{"compound": "orthorhombic Ba₃ZrTi₂O₉", "space_group": "Amm2", "system": "biaxially strained by -1% in the (001) plane", "method": "DFT-PBEsol", "volume [Å³/atom]": 13}
{"compound": "InGa6As3Sb4", "space_group": "R3m", "system": "-2% biaxial strain in the (0001) plane", "method": "DFT-r2SCAN", "volume [Å³/atom]": 26}
{"compound": "rhombohedral HfSTe", "space_group": "R3̄m", "system": "at 8 GPa", "method": "r2SCAN+rVV10", "volume [Å³/atom]": 23}
{"compound": "orthorhombic Sr₂SO", "space_group": "Pmma", "method": "MACE-MPA-0 (machine-learned potential)", "volume [Å³/atom]": 23}
{"compound": "monoclinic PtCd₂Ag₂", "space_group": "Cm", "method": "PET-OMAD-S (machine-learned potential)", "volume [Å³/atom]": 17}
{"compound": "monoclinic Pt₂Ni₃Al₅", "space_group": "P2/m", "method": "PET-OMat-S (machine-learned potential)", "volume [Å³/atom]": 13}
{"compound": "monoclinic HfTiS₄", "space_group": "C2/m", "method": "BEEF-vdW", "volume [Å³/atom]": 23}
{"compound": "trigonal WTa₂S₄Se₂", "space_group": "P3m1", "method": "r2SCAN+D3(BJ)", "volume [Å³/atom]": 20}
{"compound": "monoclinic Ag₂Al₂S₃Te", "space_group": "C2", "system": "under uniaxial strain of -0.8% in the [001] direction", "method": "DFT-r2SCAN", "volume [Å³/atom]": 23}
{"compound": "orthorhombic Hf₄MnRu", "space_group": "Pmmn", "method": "DFT-PBEsol", "volume [Å³/atom]": 18}
{"compound": "tetragonal Ni₂CuAl", "space_group": "P4/mmm", "method": "DFT-PBEsol", "volume [Å³/atom]": 11}
{"compound": "cubic MgZn₃Se₄", "space_group": "P4̄3m", "method": "HISS", "volume [Å³/atom]": 24}
{"compound": "monoclinic Pt₂ZnSi", "space_group": "P2₁/m", "method": "DFT-PBEsol", "volume [Å³/atom]": 15}
{"compound": "tetragonal Bi₄Ge₃O₁₂", "space_group": "I4/mmm", "system": "under uniaxial strain of +1.5% in the [110] direction", "method": "rev-vdW-DF2", "volume [Å³/atom]": 12, "experimental value": "unstrained Bi4Ge3O12 (I-43d): volume 15.22 Å³/atom (diffraction)"}
{"compound": "tetragonal Y₂Ga₂Si₂N", "space_group": "I4/mmm", "method": "PET-MAD-S 1.6 (machine-learned potential)", "volume [Å³/atom]": 18}
{"compound": "orthorhombic Al₄CO₄", "space_group": "Cmc2₁", "system": "under uniaxial strain of -0.5% in the [100] direction", "method": "MACE-MPA-0 (machine-learned potential)", "volume [Å³/atom]": 13, "experimental value": "unstrained Al4CO4 (Cmc21): volume 12.46 Å³/atom (diffraction)"}
{"compound": "La4AsS3", "space_group": "R-3m", "method": "DFT-r2SCAN", "volume [Å³/atom]": 27}
{"compound": "pyrite-type MgSe₂", "method": "DFT (LDA)", "volume [Å³/atom]": 22}
{"compound": "trigonal GeGaSbSe", "space_group": "P3m1", "method": "DFT (LDA)", "volume [Å³/atom]": 25}
{"compound": "tetragonal Pb₅S₂SeTe₂", "space_group": "I4mm", "system": "at 2 GPa", "method": "PET-OMat-S (machine-learned potential)", "volume [Å³/atom]": 30}
{"compound": "orthorhombic KLiSeO₄", "space_group": "Imm2", "system": "F4̄3m-type ordering", "method": "MACE-MPA-0 (machine-learned potential)", "volume [Å³/atom]": 19}
{"compound": "Ag2CuIn9", "space_group": "C2/m", "method": "DFT-PBEsol", "volume [Å³/atom]": 23}
{"compound": "trigonal In₃GaN₃Sb", "space_group": "P3m1", "method": "GFN1-xTB (tight binding)", "remark": "doubtful: this method may have relaxed the cell to another structure than the given one", "volume [Å³/atom]": 17}
{"compound": "orthorhombic BaScAgTe₃", "space_group": "Cmcm", "method": "DFT-r2SCAN", "volume [Å³/atom]": 31}